According to WC, cubic InZrCu4 (F-43m, cubic) has a volume of 14.4 Å3/atom.
According to r2SCAN meta-GGA, orthorhombic indium monotelluride (Immm, orthorhombic) has a volume of 30.1 Å3/atom. Experiment gives InTe (Fm-3m) a volume of 29.22 Å³/atom (diffraction).
At the r2SCAN meta-GGA level, rhombohedral Cd4PbS3Te2 (R3m, rhombohedral) shows a volume of 31.1 Å3/atom.
At the r2SCAN meta-GGA level, BaLaSi2Ge2 (P-3m1) shows a volume of 24.7 Å3/atom.
According to DFT (PBEsol), orthorhombic Ca6PtAg (Amm2, orthorhombic) (+0.75% [010] uniaxial strain) has a volume of 31.1 Å3/atom.
At the MS-PBEl level, monoclinic ordered Ga0.75Al0.25Sb0.25P0.75 (Pm, monoclinic) shows a volume of 22.6 Å3/atom.
At the HSE06 hybrid DFT level, hexagonal Ni2InSn (P-6m2, hexagonal) shows a volume of 17.1 Å3/atom.
At the r2SCAN meta-GGA level, As2Te5 (Fdd2) (remark: doubtful: it relaxed to a cell whose proportions differ from the given one's by over 8%) shows a volume of 43.6 Å3/atom.